DFT results

* InCu2LaO4 (#12): r2SCAN volume 15.9 Å³/atom
* CsCl-type RhY: PET-OMat-S (machine-learned potential) volume 20.2 Å³/atom [measured: volume = 19.77 Å³/atom (diffraction)]
* V2YSbO6 (#146): PBE+U magnetic moment 0.00 μB per atom
* tungsten(IV) oxide (WO2), 2D slab: rSCAN electron affinity 5.07 eV
* Hg3CdMgS5 (#44): r2SCAN minimum optical phonon frequency ω_min at the Γ point (imaginary modes negative) 20.99 cm⁻¹
* PbCuLa (#194): PBEsol calculated band gap Eg 0.00 eV
* D022 tantalum trialuminide: PBEsol+SOC volume 15.6 Å³/atom [measured: volume = 15.75 Å³/atom (293 K, diffraction)]
* Nb2Pd3Te8 (#55): PBE calculated min. direct gap 0.263 eV
* ZnMgO2 (#26): r2SCAN longest Mg bond length in the first coordination shell 1.977 Å
* lead(II) zirconate (PbZrO3) (#38), (010) plane strained biaxially by -1%: PBEsol total energy per atom referenced to zero strain 2.240 meV/atom, average in-plane stress (σxx + σyy)/2 (tensile > 0) -2.248 GPa
* Pt2FeMn (#47), +0.8% uniaxial strain parallel to [010]: PBE electronic density of states near the Fermi level (within about 0.4 eV) 0.642 states/eV per atom, highest spin magnetic moment among all atomic sites 3.575 μB, total energy per atom referenced to zero strain 0.436 meV/atom, uniaxial stress (tension positive) 1.349 GPa
* Al2BN3, 2D slab, -1% equibiaxial in-plane strain: PBEsol total energy per atom referenced to zero strain 6.118 meV/atom, average in-plane stress σ2D (+ tensile, − compressive) -2.668 N/m
* cobalt monoaluminide (CoAl) (#166), +2% (0001) biaxial strain, out-of-plane dimension fixed: LDA (VWN) electronic density of states near the Fermi level (within about 0.2 eV) 0.944 states/eV per atom, average vF 3.365 10⁵ m/s, spin polarization around the Fermi energy -21.51 %, highest spin magnetic moment among all atomic sites 0.577 μB
* Cd2CaAs2 (#164), (0001) plane strained biaxially by -1.5%: WC total energy per atom referenced to zero strain 4.358 meV/atom, average in-plane stress (σxx + σyy)/2 (tensile > 0) -1.994 GPa
* MoZrHf2O8 (#38): TPSS effective mass of electrons 1.15 mₑ
* In4Ga4Se6TeS (Amm2), +2% uniaxial strain along [010]: PBE longest S bond length in the first coordination shell 2.330 Å, average Poisson strain -0.487 %
* AlGaTi4C2 (#187): PBEsol unit cell dimension a 3.042 Å, c-axis length 13.47 Å, crystallographic density Dx 4.802 g/cc, mean nearest-neighbour distance 2.278 Å
* AlGa (#12), (001) plane strained biaxially by +1%: r2SCAN average vF 13.53 10⁵ m/s, total energy per atom referenced to zero strain 1.514 meV/atom, average in-plane stress (σxx + σyy)/2 (tensile > 0) 1.420 GPa
* TiSnSe4, sheet, +1.6% biaxial strain in its plane: PW91 calculated band gap Eg 0.00 eV
* antifluorite dipotassium hexabromorhenate, +2% (111) biaxial strain, out-of-plane dimension fixed: PBE (remark: not the ground state) magnetic moment 0.33 μB per atom
* Ge5C3 (#25): PBEsol electronic density of states near the Fermi level (within about 0.2 eV) 0.111 states/eV per atom
* Ni2CuSn (F-43m), at 2 GPa: PET-OMat-S (machine-learned potential) volume 13.2 Å³/atom [measured: Ni2CuSn (Fm-3m) at ambient pressure: volume = 13.05 Å³/atom (diffraction)]
* TlPd5As (#123), -2% uniaxial strain parallel to [100]: r2SCAN volume 16.5 Å³/atom
* GaInPdLa (#65): MACE-MPA-0 (machine-learned potential) bulk modulus B 68 GPa
* InGaO3 (#155), -1.5% uniaxial strain parallel to [0001]: MACE-MPA-0+D3(BJ) (machine-learned potential) total energy per atom referenced to zero strain 1.543 meV/atom, uniaxial stress (tension positive) -2.868 GPa
* MgGa2S4 (Cccm): PBEsol volume 19.8 Å³/atom [measured: MgGa2S4 (C2/c): volume = 20.81 Å³/atom (diffraction)]
* In2GaAl3As6 (Cm), -1% biaxial strain in the (010) plane: SevenNet-l3i5 (machine-learned potential) total energy per atom referenced to zero strain 1.731 meV/atom, average in-plane stress (σxx + σyy)/2 (tensile > 0) -1.087 GPa
* HfNbC2 (R-3m): MACE-MPA-0 (machine-learned potential) E − E(P4/mmm ordering) -12.37 meV/atom
* MoWTaP3 (#187), P-6m2 atomic arrangement with 14% mixed pairs: PBEsol E_form -0.75 eV per atom
* AlScN2 (#160): PET-OMat-S+D3(BJ) (machine-learned potential) E_form -1.53 eV per atom
* tetragonal lead(II) titanate (#99): GW (G₀W₀@PBE) calculated band gap Eg 3.23 eV
* HfVN2 (P-6m2): MS2 (remark: doubtful) average vF 3.210 10⁵ m/s